[DFT-PBEsol] ordered Sn₀.₅Ge₀.₅ [#24], under biaxial strain of -2.4% in the (001) plane, other dimensions fixed: theoretical band gap = 0.00 eV
[DFT-PBEsol] β-N₄Si₃ (remark: doubtful): formation energy = -1.17 eV/atom; vs measured: formation enthalpy -828 kJ/mol (powder, 298.15 K, fluorine combustion calorimetry)
[DFT-PBEsol] HfSi7C8 [P3m1] (remark: doubtful: it includes the strain energy of another functional's geometry): formation energy = -0.18 eV/atom
[DFT (LDA)] Si₄TaTi₃ [#47], ε_[100] = +1.6%, uniaxial: volume = 14.3 Å³/atom
[rSCAN] GaInSTe [#31], ε_[100] = +3%, uniaxial: mean electron effective mass = 0.25 m_e
[PBE+D3(BJ)] BrClN₂Zr₂ [#25]: density = 4.404 g/cm³, mean distance to the nearest neighbour = 2.321 Å, lattice constant a = 3.565 Å, lattice constant b = 4.117 Å, lattice constant c = 8.371 Å, mean distance from the Zr site to its 4 nearest neighbours = 2.143 Å
[DFT (LDA)] L12 MnNi₃ [#221]: density of states within about 0.2 eV of the Fermi level = 1.220 states/eV per atom, spin polarisation near the Fermi level = 19.82 %, largest spin moment on one atom = 2.721 μB; vs measured: ordered moment 3.2 μB (for Mn, ordered alloy)
[DFT-PBEsol] As₃BiCu₄S₄ [#6], +1.6% isotropic strain within the (001) plane: volume = 20.3 Å³/atom
[TPSS] BaAgAs [P63/mmc], +0.75% uniaxial strain along [0001]: energy relative to the unstrained cell = 0.226 meV/atom, uniaxial stress, positive in tension = 0.396 GPa
[rVV10] WMoS6 [Amm2]: density of states within about 0.2 eV of the Fermi level = 0.328 states/eV per atom
[MACE-MPA-0 (machine-learned potential)] LiIn [Fd-3m]: volume = 20.3 Å³/atom; vs measured: volume 19.53 Å³/atom (diffraction)
[MACE-MPA-0 (machine-learned potential)] Fe3NiB4 [Imm2]: shear modulus (Hill average) = 140.6 GPa, Young's modulus (Hill average) = 353.2 GPa, Poisson's ratio (Hill average) = 0.256, longitudinal speed of sound in a polycrystal = 7.732 km/s, transverse speed of sound in a polycrystal = 4.426 km/s, elastic Debye temperature = 738.4 K
[PBE+rVV10L] Cu₂S₄SnZn [#82] (remark: doubtful: it includes the strain energy of another functional's geometry): formation energy = -0.51 eV/atom; vs measured: formation enthalpy -467.6 kJ/mol
[rev-vdW-DF2] BiMnS₃ [#12], +2.25% isotropic strain within the (010) plane: largest spin moment on one atom = 2.591 μB, energy relative to the unstrained cell = 3.142 meV/atom, mean in-plane stress, positive in tension = 1.110 GPa
[MACE-MPA-0 (machine-learned potential)] MoTa [#65] (remark: without LO-TO splitting): highest zone-center phonon frequency = 208 cm-1
[DFT-r2SCAN] Sr2HfSnO6 [Fm-3m]: volume = 13.6 Å³/atom
[DFT-PBE] GeO₄Ti [#65] (remark: doubtful): mean electronic relative permittivity = 6.029
[DFT-PBE] S₂W, atomically thin sheet, biaxial strain ε_∥ = -2%: electron affinity = 3.69 eV
[DFT-PBEsol] Ge₆SSe₃Te₂ [#12]: formation energy = -0.18 eV/atom
[DFT-PBEsol] TaNiSi [F-43m]: lattice constant a = 5.611 Å, density = 10.07 g/cm³, mean distance to the nearest neighbour = 2.430 Å
[DFT (LDA)] beta-SeSn, +1.5% isotropic strain within the (010) plane: volume = 25.8 Å³/atom; vs measured: unstrained SeSn (Fm-3m): volume 27.27 Å³/atom (diffraction)
[DFT (LDA)] AlNbO₄ [#115] (remark: doubtful): mean electron effective mass = 0.69 m_e
[PET-OMat-S (machine-learned potential)] ordered NiGe₀.₃₇₅Si₀.₆₂₅ [#8]: volume = 12.7 Å³/atom
[DFT (LDA)] MoPt [#187], -3% isotropic strain within the (0001) plane: density of states within about 0.2 eV of the Fermi level = 0.765 states/eV per atom, mean Fermi velocity = 5.881 10⁵ m/s